Li2Sr2Ca2Ge2Te4Se3 (R-3m) by r²SCAN+rVV10 → bulk modulus 45 GPa
Al2O3 (R-3) by r²SCAN → bulk modulus 236 GPa; vs experiment: Al2O3 (phase not stated): bulk modulus = 252.5 GPa
CsSiCl3 (R3m, no. 160) by r²SCAN+rVV10 → bulk modulus 13 GPa
Sm5Mg14Bi5 (P4/mmm, no. 123) by r²SCAN → bulk modulus 47 GPa
Al5Se8 (F-43m, no. 216) by r²SCAN+rVV10 → bulk modulus 61 GPa
Li6Mg2CdSi3Te12 (I-4, no. 82) by r²SCAN → bulk modulus 28 GPa
Zr3TiBe2B6 (P6/mmm, no. 191) by r²SCAN → bulk modulus 206 GPa
Mg8Ni3Mn2O13 (Cm, no. 8) by r²SCAN+U → bulk modulus 174 GPa
K2CuNpO6 (I4/m, no. 87) by r²SCAN+U → bulk modulus 58 GPa
MgGa2Se2S2 (C2, no. 5) by r²SCAN → bulk modulus 41 GPa
CrFe3Si2 (P-3m1) by r²SCAN → bulk modulus 261 GPa
CuCdMnPtO6 (Pmma, no. 51) by r²SCAN+rVV10 → bulk modulus 208 GPa
Li2Ca5Si4S8 (P-3m1, no. 164) by r²SCAN+rVV10 → bulk modulus 62 GPa
CaGa2O4 (monocalcium gallate) (Pna2_1, no. 33) by r²SCAN → bulk modulus 88 GPa
Ru3OsGa4Al4 (P4mm, no. 99) by r²SCAN → bulk modulus 189 GPa
Cu4Si2SeS5 (P1, no. 1) by r²SCAN → bulk modulus 84 GPa
CaV2O6 (calcium metavanadate) (C2/m, no. 12) by r²SCAN → bulk modulus 34 GPa; vs experiment: bulk modulus = 49.1 GPa (powder, high-pressure synchrotron X-ray diffraction)
ordered SnSb0.2As0.8 (R-3m, no. 166) by r²SCAN → bulk modulus 65 GPa
BaGeO2 (Cmcm, no. 63) by r²SCAN → bulk modulus 60 GPa
CsRbCdSnTe4 (P-42c) by r²SCAN+rVV10 → bulk modulus 20 GPa
Li4Al3NbO8 (P6_3/mmc, no. 194) by r²SCAN → bulk modulus 158 GPa
HgIn2S4 (Fd-3m) by r²SCAN+rVV10 → bulk modulus 76 GPa
AlSi3C3N (P3m1, no. 156) by r²SCAN → bulk modulus 222 GPa
Zn2AuInTe4 (I-4, no. 82) by r²SCAN → bulk modulus 49 GPa